First-principles data

Within HISS, monoclinic ordered ZnGa0.5Al0.5 (space group No. 12) is found to have a density of states within about 0.2 eV of the Fermi energy of 0.263 states/eV per atom and a ⟨vF⟩ of 15.36 10⁵ m/s. tetragonal Ti2Au4Ni2B (space group No. 139) was studied in rMS-RPBEl, where its total magnetic moment per atom equals 0.39 Bohr magnetons per atom. tetragonal Zn2SnSiAs4 (space group No. 121) was studied in HSE, where its cell volume per atom equals 23.4 Å³ per atom. Within r²SCAN, tetragonal Mg3Cu4Al (space group No. 123) is found to have a density of states within about 0.2 eV of the Fermi energy of 0.255 states/eV per atom. Within HSE, orthorhombic CsLiCdTeSe (space group No. 20) is found to have a calculated bandgap of 2.51 eV. MgY3C (space group Pm-3m) was studied in GGA-PBEsol (remark: doubtful), where its electron mean free path at 300 K equals 1.249 nm. hexagonal PbAt2 (space group No. 186) ([11-20] axis strained uniaxially by +1.2%) was studied in r2SCAN+rVV10 (remark: without LO-TO splitting), where its top zone-centre optical mode equals 110 1/cm. ferroelectric LiNbO3 (space group R3c) (+1% biaxial strain in the (11-20) plane, other dimensions held) was studied in GGA-PBEsol, where its lowest optical-branch frequency at the BZ center (negative for an imaginary mode) equals 144.0 1/cm. Within rMS-RPBEl, tetragonal Ag4SnBi (space group No. 123) is found to have a cell volume per atom of 20.7 Å³ per atom. Within r2SCAN+rVV10, Ni2AuGa (space group P4/mmm) (+1.2% biaxial strain in the (001) plane) is found to have a cell volume per atom of 12.9 Å³ per atom. beta-NaS (space group P63/mmc) (+2% biaxial strain in the (0001) plane) was studied in PBE0@PBE, where its calculated direct gap Eg,dir equals 3.167 eV. orthorhombic Zn4SSe2Te (space group No. 25) was studied in r²SCAN, where its cell volume per atom equals 23.3 Å³ per atom. orthorhombic Fe2InB2 (space group No. 65) was studied in r²SCAN (remark: not the ground state), where its E_form equals 0.00 eV per atom. trigonal Cd6S2Se3Te (space group No. 156) was studied in r²SCAN (remark: without LO-TO splitting), where its top zone-centre optical mode equals 285 1/cm. rhombohedral Y2Ga2AlSb5 (space group No. 160) was studied in r2SCAN+D3(BJ), where its directionally averaged hole effective mass (harmonic mean) equals 0.243 mₑ. hexagonal Hf2Ti2Al3 (space group No. 191) was studied in BLYP, where its density of states within about 0.2 eV of the Fermi energy equals 0.580 states/eV per atom. rhombohedral molybdenum trifluoride (space group No. 167) was studied in HSE (remark: not the ground state), where its cell volume per atom equals 14.8 Å³ per atom. Experiment gives it a volume of 14.10 Å³/atom (diffraction). tetragonal RuCu8 (space group No. 139) (at 9 gigapascals) was studied in N12, where its cell volume per atom equals 11.3 Å³ per atom. Sc2TiCo3 (space group P2/m) was studied in MACE-MPA-0 (machine-learned potential), where its cell volume per atom equals 14.5 Å³ per atom. tetragonal Cs4RbCuO2Te (space group No. 123) (shear strain of +1.12% between the [110] and [001] directions) was studied in HSE, where its lowest optical-branch frequency at the BZ center (negative for an imaginary mode) equals 29.84 1/cm. Within HISS, rhombohedral Ti3Mo2 (space group No. 166) (under biaxial strain of +1% in the (0001) plane) is found to have a calculated bandgap of 0.00 eV. Within r²SCAN, Zr4Rh4Bi3Sb (space group P-43m) is found to have an extraordinary minus ordinary refractive index of 0.000. tetragonal AgAlSiS4 (space group No. 82) (under biaxial strain of +0.5% in the (001) plane) was studied in N12, where its cell volume per atom equals 21.6 Å³ per atom. rhombohedral KIrS2 (space group No. 160) ([0001] axis strained uniaxially by +1.5%) was studied in GGA-PBEsol, where its lowest optical-branch frequency at the BZ center (negative for an imaginary mode) equals 100.4 1/cm. orthorhombic Au3Ag (space group No. 25) was studied in GGA-PBEsol, where its density of states within about 0.4 eV of the Fermi energy equals 0.279 states/eV per atom. Within PET-OMat-S+D3(BJ) (machine-learned potential), triclinic YBr2Cl (space group No. 1) is found to have a cell volume per atom of 33.0 Å³ per atom. Within r2SCAN+rVV10, monoclinic In3GaAlAs2Sb3 (space group No. 8) is found to have an E_form of -0.27 eV per atom. Within GGA-PBEsol, ruthenium ([0001] axis strained uniaxially by +1.5%) is found to have a density of states within about 0.2 eV of the Fermi energy of 0.799 states/eV per atom, a ⟨vF⟩ of 6.567 10⁵ m/s and an applied uniaxial stress (σ > 0 for tension) of 9.128 GPa. Within GGA-PBEsol, BaCF (space group C2/m) (+2.4% biaxial strain in the (001) plane, other dimensions held) is found to have an energy difference ΔE with respect to the unstrained lattice of 8.149 meV atom⁻¹ and a mean biaxial stress (tension positive) of 2.459 GPa. Within SOGGA, MgBe2ZnS4 (space group P-42m) (+2% biaxial strain in the (001) plane) (remark: without LO-TO splitting) is found to have a top zone-centre optical mode of 545 1/cm. Within r²SCAN, rhombohedral ScIn3Se6 (space group No. 146) (remark: doubtful) is found to have a mean electronic dielectric constant ε∞ of 10.15 and a directionally averaged long-wavelength refractive index of 3.186. Within r²SCAN, GaAlIn2SbAs3 (space group Pmm2) (remark: without LO-TO splitting) is found to have a top zone-centre optical mode of 333 1/cm.